Simulation summary

Q: What does DFT (r2SCAN) give for Be2SnSiAs4 in Pc?
A: The volume is 20.6 Å3/atom.

Q: What does DFT (r2SCAN) give for Al13O20 in C2/m?
A: The volume is 9.6 Å3/atom.

Task: estimate the DFT (r2SCAN) result for Cr3Te2Se2 in C2/m.
Answer: volume 22.9 Å3/atom

Q: What does r²SCAN+rVV10 give for Tl2HfO3 in Cmcm?
A: The volume is 18.2 Å3/atom.

Task: estimate the DFT (r2SCAN) result for BiGaO3 in Ia-3.
Answer: density 8.05 g/cm3, energy relative to the most stable decomposition products 70 meV per atom and atomisation energy per atom 4.36 eV per atom

Task: estimate the DFT (r2SCAN) result for LiAg3O4 in P21/c.
Answer: volume 12.4 Å3/atom

Task: estimate the DFT (r2SCAN) result for In3AlO6 in Ia-3.
Answer: density 6.51 g/cm3, energy relative to the most stable decomposition products 70 meV per atom and atomisation energy per atom 4.91 eV per atom

Q: What does DFT (r2SCAN) give for the (3-1-21) surface of Lu6MgPt7 in R-3?
A: The surface energy γ is 1.38 J m-2.

Task: estimate the DFT (r2SCAN) result for the (101) facet of β1-PdZn.
Answer: work function Φ 4.73 eV

Task: estimate the r²SCAN+rVV10 result for osmium ditelluride in Pa-3.
Answer: density 11.19 g/cm3, energy relative to the most stable decomposition products -150 meV per atom and atomisation energy per atom 4.68 eV per atom

Q: What does DFT (r2SCAN) give for La2AuAs4 in Pm?
A: The modulus of rigidity is 36 GPa and the Young modulus is 93 GPa.

Q: What does DFT (r2SCAN) give for Fe3Sn in Pm-3m?
A: The magnetization M is 1.99 μB/atom.
Measurements on Fe3Sn (P63/mmc) find a saturation moment per atom of 1.7 μB (single crystal, 2 K, SQUID magnetometry).

Q: What does r²SCAN+rVV10 give for Ga3Mo4Te11 in P321?
A: The density is 6.53 g/cm3, the energy relative to the most stable decomposition products is 12 meV per atom and the atomisation energy per atom is 3.67 eV per atom.

Task: estimate the DFT (r2SCAN) result for La4Sc4PS10Cl in P1.
Answer: volume 23.1 Å3/atom

Task: estimate the DFT (r2SCAN) result for Ti26Pd27Sn25 in R3.
Answer: ΔEf -0.60 eV per atom

Q: What does DFT (r2SCAN) give for Zr15N16 in P-6m2?
A: The magnetization M is 0.00 μB/atom.